FePdNi2 [I4/mmm] by MACE-MPA-0 (machine-learned potential) => bulk modulus K 185 GPa
beta-Nb2N [P-31m], (10-10) surface, 13.7 Å film by r²SCAN (remark: doubtful: it includes the strain energy of another functional's geometry) => surface formation energy 2.86 J/m2
MoSeTe [R3m, no. 160], two-dimensional structure, 3 layers by PBE+D3(BJ) (remark: doubtful) => ionization potential 5.35 eV
ZrTiC2 [R-3m, no. 166] by GGA-PBEsol => a 3.181 Å, unit-cell parameter c 15.49 Å, ρ 5.985 g/cm^3, average nearest-neighbor distance 2.222 Å, shortest interatomic contact 2.199 Å
BiSbTe2Se, two-dimensional structure by GGA-PBE => CBM depth below vacuum 4.63 eV
GaBAs2 [R3m], Cd substituting for Ga, 1 in 7 by PET-OMAD-S+D3(BJ) (machine-learned potential) => substitution energy 1.35 eV
AsI3, Cd at the As position (Cd_As) in a sheet, 1 in 8 by HSE => computed largest gap near EF 2.677 eV, computed E_LUMO − E_HOMO 0.142 eV, maximum site-projected spin moment 0.036 Bohr magnetons
Mo2S3Se [P3m1, no. 156], Sb at the S position (Sb_S) (site 2 of 3), 8.33% Sb by PBE+D3(BJ) => computed largest gap near EF 0.392 eV, computed E_LUMO − E_HOMO 0.000 eV [experiment: Mo2S3Se (alloy, P63/mmc): optical gap = 1.79 eV (1 layer, photoluminescence)]